WZ AsGa, ε$_{biax}$ = +3% in the (11-20) plane; HSE06; calculated minimum direct energy gap 0.702 eV; hole effective mass m$_{h}$* harmonically averaged over directions 0.114 mₑ; elastic strain energy 19.43 meV per atom; mean in-plane stress (negative in compression) 4.452 GPa [experiment: unstrained AsGa (F-43m): hole mass 0.5 m_e (298 K); unstrained AsGa (sphalerite, F-43m): band gap 1.42 eV (298 K)]
CuS$_{2}$Y (P-4m2); vdW-DF2; calculated minimum direct energy gap 1.768 eV
BaLa2Nb2O9 (I4/mmm), +1% uniaxial strain along [100]; r2SCAN; calculated minimum direct energy gap 2.066 eV
Ga2TeS (R3m), -3% uniaxial strain along [1-100]; PBEsol+D3; calculated minimum direct energy gap 0.390 eV
AgGaMg$_{2}$SeTe$_{3}$ (Cm); MN12-SX; calculated minimum direct energy gap 2.195 eV
GeS$_{2}$ (I-42d), uniaxially strained by -1.5% along [001]; RS-DDH; calculated minimum direct energy gap 4.205 eV
As$_{6}$GaIn$_{4}$Sc (Pmm2); v2-sregTM; calculated minimum direct energy gap 0.630 eV
HKP (P1), uniaxially strained by +1.5% along [100]; GW (G0W0 from r2SCAN); calculated minimum direct energy gap 3.846 eV
InNaS$_{2}$ (R-3m); GW (G0W0 from PBE); calculated minimum direct energy gap 3.159 eV
Cs3MoO3Br3 (R3); HSE06; calculated minimum direct energy gap 3.974 eV; hole effective mass m$_{h}$* harmonically averaged over directions 1.623 mₑ
SnMg2F6 (P-62m), -0.5% uniaxial strain along [0001]; PBE0@PBE; calculated minimum direct energy gap 6.146 eV
C$_{3}$S$_{8}$ (P-1), 4.5 GPa; rev-vdW-DF2; calculated minimum direct energy gap 1.361 eV
NbO$_{4}$Sc (Cmmm), uniaxially strained by +0.8% along [100]; GW (G0W0 from r2SCAN); calculated minimum direct energy gap 3.682 eV [experiment: unstrained NbO4Sc (monoclinic wolframite-type, P2/c): band gap 4.8 eV (powder, UV-vis diffuse reflectance)]
C$_{7}$H$_{6}$N$_{4}$S (P-1), 1.5 GPa; rVV10; calculated minimum direct energy gap 1.847 eV
AlBiS (C2/m); HSE06+D3(BJ); calculated minimum direct energy gap 1.167 eV
B1 OZn, uniaxially strained by +1.5% along [001]; WC; calculated minimum direct energy gap 2.141 eV [experiment: unstrained OZn (adamantine, P63mc): band gap 3.3 eV (300 K)]